DFT results

vdW-DF-cx predicts that Heusler NbCo2Al [Fm-3m] (-1.5% uniaxial strain along [001]) has a density of states N(E) averaged over approximately EF ± 0.2 eV of 0.425 states/eV per atom, a Fermi velocity averaged over the Fermi surface of 2.775 10⁵ m/s, a spin polarisation near the Fermi level of 28.81 % and a largest atomic spin magnetic moment of 0.988 μ_B. In the lab, unstrained NbCo2Al (Fm-3m) shows an ordered moment of 0.67 μB (for Co). DFT-PBEsol gives tetragonal Ag9Pd [P4/m] a density of states N(E) averaged over approximately EF ± 0.2 eV of 0.241 states/eV per atom. vdW-DF-cx gives V3Al [Cmcm] (remark: doubtful: it includes the strain energy of another functional's geometry) a total-energy difference E − E_P63/mmc of -94.19 meV atom⁻¹. rVV10 gives triclinic C8H6I4 [P-1] (under 3 GPa) a hole effective mass mh* harmonically averaged over directions of 0.836 mₑ. DFT-r2SCAN gives PbO2 [Pnma] (+1.5% biaxial strain in the (010) plane, other dimensions held) a calculated band gap Eg of 0.00 eV. Experimentally, unstrained PbO2 (β, P42/mnm) has an optical gap of 1.7 eV. DFT-PBEsol predicts that LaPtAl [C2/m] has a bulk modulus of 81 GPa. SCAN+rVV10 gives trigonal In2Al6As7P [P3m1] an effective mass of electrons of 0.32 mₑ. r2SCAN+rVV10 gives rhombohedral RbKSrCr2O8 [R3m] an average volume per atom of 15.1 Å^3/atom. DFT-PBEsol predicts that trigonal CoAu5In2Bi2 [P3m1] (under 0.5 GPa) has an average volume per atom of 21.1 Å^3/atom. mBEEF predicts that hexagonal Sr3MnN3 [P63/m] (AFM stacking of FM (0001) layers) (remark: doubtful: it includes the strain energy of another functional's geometry) has an E − EFM (FM-initialized reference) of -1.82 meV per Mn atom. DFT-HSE06 predicts that ilmenite-type ZnGeO3 [R-3] (-2.25% (11-20) biaxial strain) has an onset energy of strong light absorption (abs. coeff. 10/μm) of 5.840 eV, a R at 589 nm of 9.581 %, a 589 nm refractive index of 1.897, an optical constant k at λ = 589 nm of 0.000, a 193 nm refractive index of 2.173 and an optical constant k at λ = 193 nm of 0.225. DFT-r2SCAN gives CH4 [I-43m] (at 0.5 GPa) an effective mass of electrons of 0.63 mₑ. DFT-r2SCAN predicts that tetragonal Sr3In2O6 [I4/mmm] (-1.5% (001) biaxial strain) has an average volume per atom of 15.5 Å^3/atom. SG4 gives rhombohedral HgGaSbTe [R3m] (remark: without LO-TO splitting) a highest optical phonon frequency at Γ of 209 cm⁻¹. DFT-PBEsol predicts that monoclinic Sc4Mn2Fe2Si3Ge [Pm] (-3% (010) biaxial strain) has an average volume per atom of 14.8 Å^3/atom. AM05 predicts that Fe3Pd4Si [I4/mmm] (remark: not the ground state; doubtful) has a density of states N(E) averaged over approximately EF ± 0.4 eV of 1.229 states/eV per atom.